## NaLuS<sub>2</sub> (sodium lutetium sulfide) (R-3m), applied [1-100]–[11-20] shear of +2.4%
HSE06@PBE results
theoretical minimum vertical band gap: 4.335 eV

## BaSe (barium selenide) (Fm-3m), at the lattice parameters of BaTe
GW (G0W0 from PBE) results
theoretical minimum vertical band gap: 3.298 eV
measured: unstrained BaSe (NaCl type, Fm-3m): smallest direct gap = 3.66 eV (single crystal, 2 K, direct gap at X point)

## Ca<sub>3</sub>PSb (Pmm2), under biaxial strain of -0.75% in the (010) plane
GW (G0W0 from PBE) results
theoretical minimum vertical band gap: 1.043 eV

## Ga<sub>5</sub>AlAs<sub>6</sub> (C222), under biaxial strain of +2% in the (001) plane
HSE06@PBE results
theoretical minimum vertical band gap: 0.711 eV

## In<sub>4</sub>Te<sub>2</sub>SeS (P3m1)
HSEsol results
theoretical minimum vertical band gap: 0.716 eV

## Bi<sub>5</sub>SbSeTe<sub>8</sub>, atomically thin sheet, -2% equibiaxial in-plane strain
revPBE+D3(BJ) results
theoretical minimum vertical band gap: 1.220 eV

## BaSrTi<sub>2</sub>O<sub>6</sub> (BST50) (Fm-3m), under biaxial strain of +3% in the (111) plane
GLLB-SC results
theoretical minimum vertical band gap: 3.399 eV
measured: BaSrTi2O6 (alloy, Pm-3m): smallest direct gap = 3.96 eV (film, optical transmittance)

## akimotoite (MgSiO3) (R-3), +1.5% biaxial strain in the (0001) plane
GLLB-SC results
theoretical minimum vertical band gap: 9.468 eV
measured: unstrained MgSiO3 (enstatite, Pbca): band gap = 8.8 eV (300 K, normal-incidence specular reflectance)

## MgZn4S5 (R3m)
DFT (PBE) results
theoretical minimum vertical band gap: 2.134 eV

## InGa<sub>2</sub>BN<sub>4</sub> (Cm), pressure: 5 GPa
HSE06@PBE results
theoretical minimum vertical band gap: 2.385 eV

## SrCaHf<sub>2</sub>O<sub>6</sub> (P4/mmm)
DFT (r2SCAN) results
theoretical minimum vertical band gap: 4.399 eV

## 1T-SnSe2 (P-3m1), -0.5% biaxial strain in the (0001) plane
GW (G0W0 from LDA) results
theoretical minimum vertical band gap: 1.347 eV
measured: unstrained SnSe2 (CdI2 type (C6), P-3m1): smallest direct gap = 1.62 eV (direct transition, optical absorption)